(010) ordered Mg0.5Hg0.5S surface (No. 8), thickness t = 3.8 Å by DFT (r2SCAN) => ionization energy 6.20 eV
(100) dimagnesium tricarbide surface (No. 12), thickness t = 14.0 Å by r2SCAN+D3(BJ) => ionization energy 4.10 eV
(100) Hg2ZnO3 surface (No. 36), thickness t = 10.5 Å by hybrid DFT (HSE06) => ionization energy 5.92 eV
(11-20) Na6AsBi surface (No. 187), thickness t = 10.5 Å by optPBE-vdW => ionization energy 3.50 eV
CsSnSb (P63mc), (11-20) surface, 4.5 Å film by DFT (r2SCAN) => ionization energy 2.91 eV
strontium monoxide, (10-11)-cut slab, approx. thickness 15 Å, S instead of the outermost O by DFT (LDA) => ionization energy 6.42 eV
(001) wolframite-type magnesium molybdate surface (No. 13), thickness t = 4.9 Å by hybrid DFT (HSE06) => ionization energy 8.83 eV
Cd2HgTe3, (010)-cut slab, around 14 Å thick, {110} surface in the parent cubic setting, substitutional S on the outermost Te sites by DFT (LDA) => ionization energy 5.44 eV
(110) Lu2ZrO5 surface (No. 63), thickness t = 7.6 Å by HISS+SOC => ionization energy 7.22 eV
(110) CdZnSSe surface (No. 31), thickness t = 14.0 Å by r2SCAN+SOC => ionization energy 6.03 eV
(100) BeZn3Te4 surface (No. 121), thickness t = 14.9 Å by DFT-PBEsol => ionization energy 5.47 eV
(11-20) Cd4ZnSTe4 surface (No. 160), thickness t = 6.6 Å by vdW-DF2 => ionization energy 5.63 eV
MoSeTe (No. 186), ultrathin sheet, 1-layer by DFT (LDA) (remark: doubtful) => ionization energy 5.75 eV
(100) K2TiF5 surface (No. 71), thickness t = 4.0 Å by hybrid DFT (HSE06) => ionization energy 3.33 eV
TiSn2Se6 (No. 12), ultrathin sheet, 1-layer by r2SCAN+D3(BJ) => ionization energy 6.00 eV
(11-20) Pb3Sn2STe4 surface (No. 160), thickness t = 4.4 Å by vdW-DF2 => ionization energy 5.01 eV
(001) MgY2F8 surface (No. 12), thickness t = 12.9 Å by DFT (r2SCAN) => ionization energy 8.21 eV
(010) BaAs3 surface (No. 14), thickness t = 7.8 Å by EV93 => ionization energy 3.47 eV
(311) radium difluoride surface (No. 225), thickness t = 9.5 Å by DFT (r2SCAN) => ionization energy 6.19 eV
(001) BiAlO3 surface (No. 54), thickness t = 14.7 Å by DFT (r2SCAN) => ionization energy 5.86 eV
(010) Mg2Zn3S4Se surface (No. 8), thickness t = 7.8 Å by DFT (r2SCAN) => ionization energy 6.39 eV
hafnium triselenide (No. 11), ultrathin sheet, 1-layer by r2SCAN+D3(BJ) => ionization energy 5.59 eV
(110) MgHfPt2Bi2 surface (No. 122), thickness t = 4.6 Å by DFT-PBEsol => ionization energy 4.10 eV
(11-20) RaCoO6At surface (No. 149), thickness t = 5.2 Å by DFT-PBEsol => ionization energy 5.25 eV
CdHgS2 (R3m), (11-20) surface, 4.1 Å film by DFT (r2SCAN) => ionization energy 5.96 eV
(101) KTlCl4 surface (No. 88), thickness t = 12.6 Å by HLE17 => ionization energy 8.85 eV
SbAt3 (R-3), sheet, 3 layers by optB88-vdW => ionization energy 5.91 eV
(110) GeSi2 surface (No. 141), H-terminated 9.6 Å slab by DFT-PBEsol => ionization energy 4.91 eV
(11-20) strontium titanium trioxide surface (No. 148), thickness t = 10.7 Å by hybrid DFT (HSE06) => ionization energy 6.70 eV; vs measured: SrTiO3 (cubic perovskite, Pm-3m): ionisation energy 7.5 eV ((001) face, photoelectron spectroscopy)
(100) AcZnAsO surface (No. 129), thickness t = 8.3 Å by DFT (r2SCAN) => ionization energy 3.75 eV
tetragonal bismuth(III) oxychloride, ultrathin sheet, 2L by PBE0@PBE => ionization energy 8.52 eV
PdTl2Cl6 (Fm-3m), (110) surface, 13.7 Å film by optB88-vdW => ionization energy 7.38 eV